With DFT (PBEsol), we obtain for chalcopyrite ZnSiAs2 in I-42d a unit-cell edge length a of 5.594 Å, a length of lattice vector c of 10.93 Å, a density ρ of 4.724 g/cm3 and an average nearest-neighbor distance of 2.387 Å. As measured, it has a = 5.61, c = 10.88 Å (chalcopyrite, 298 K) and a density of 4.69 g/cm³ (298 K, pycnometry). With PBE+U, we obtain for F<sub>4</sub>NiRb in Pmmn a unit-cell edge length a of 7.656 Å, a b-axis length of 7.658 Å and a length of lattice vector c of 6.244 Å. Calculations on Ti5Nb5Ge6 in Amm2 (+3.6% uniaxial strain along [100]) with DFT (PBEsol) yield a unit-cell edge length a of 5.451 Å, a b-axis length of 13.04 Å, a length of lattice vector c of 7.566 Å, a density ρ of 7.036 g/cm3, an average nearest-neighbor distance of 2.591 Å and a shortest Ge–neighbor distance in the first coordination shell of 2.545 Å. With rVV10, we obtain for CrMoS<sub>4</sub> in P-6m2 a unit-cell edge length a of 3.154 Å, a length of lattice vector c of 12.29 Å, a density ρ of 4.332 g/cm3 and an average nearest-neighbor distance of 2.378 Å. Calculations on N<sub>5</sub>Sc<sub>4</sub>Y in Immm with DFT (PBE) yield a unit-cell edge length a of 3.243 Å, a b-axis length of 4.612 Å, a length of lattice vector c of 16.26 Å, a density ρ of 4.627 g/cm3 and an average nearest-neighbor distance of 2.256 Å. Calculations on In<sub>5</sub>N<sub>2</sub>Sb<sub>3</sub> in I-4m2 with DFT (PBE) yield a unit-cell edge length a of 4.140 Å, a length of lattice vector c of 31.36 Å, a density ρ of 5.978 g/cm3, an average nearest-neighbor distance of 2.506 Å, a shortest N–neighbor distance in the first coordination shell of 2.305 Å and a first-shell N bond distance (max.) of 2.321 Å. Calculations on 1T-HfS<sub>2</sub> with PBE+D3(BJ) yield a unit-cell edge length a of 3.606 Å, a length of lattice vector c of 5.768 Å, a density ρ of 6.204 g/cm3 and an average nearest-neighbor distance of 2.541 Å. As measured, HfS2 (P-3m1) has a = 3.64, c = 5.84 Å (hexagonal) and a density of 6.03 g/cm³. With DFT (PBEsol), we obtain for CoMnPt in I4mm a unit-cell edge length a of 2.922 Å, a length of lattice vector c of 8.851 Å, a density ρ of 13.58 g/cm3, an average nearest-neighbor distance of 2.467 Å, a shortest Pt–neighbor distance in the first coordination shell of 2.595 Å and a first-shell Pt bond distance (max.) of 2.922 Å. With r2SCAN meta-GGA, we obtain for MoTi in Cmmm a unit-cell edge length a of 3.182 Å, a b-axis length of 4.665 Å, a length of lattice vector c of 4.273 Å, a density ρ of 7.530 g/cm3 and an average nearest-neighbor distance of 2.664 Å. With DFT (PBE), we obtain for Ni<sub>3</sub>Sb<sub>4</sub>V<sub>2</sub> in P6<sub>3</sub>/mmc a unit-cell edge length a of 8.406 Å and a length of lattice vector c of 5.215 Å. Calculations on Mn2GaAlGe2 in P4mm (-2.4% biaxial strain in the (110) plane) with DFT (PBEsol) yield a unit-cell edge length a of 3.873 Å, a length of lattice vector c of 5.653 Å, a density ρ of 6.897 g/cm3, an average nearest-neighbor distance of 2.468 Å, a shortest Ge–neighbor distance in the first coordination shell of 2.457 Å and a first-shell Ge bond distance (max.) of 2.802 Å. Calculations on Gd<sub>2</sub>O<sub>2</sub>Se in P-3m1 (uniaxial strain ε = -1.2% along [0001]) with DFT (PBE) yield a unit-cell edge length a of 3.920 Å, a length of lattice vector c of 6.831 Å, a density ρ of 7.774 g/cm3, an average nearest-neighbor distance of 2.442 Å, a shortest O–neighbor distance in the first coordination shell of 2.302 Å and a first-shell O bond distance (max.) of 2.335 Å. Experimentally, unstrained Gd2O2Se (P-3m1) has a = 3.891, c = 6.883 Å (single crystal, single-crystal diffraction).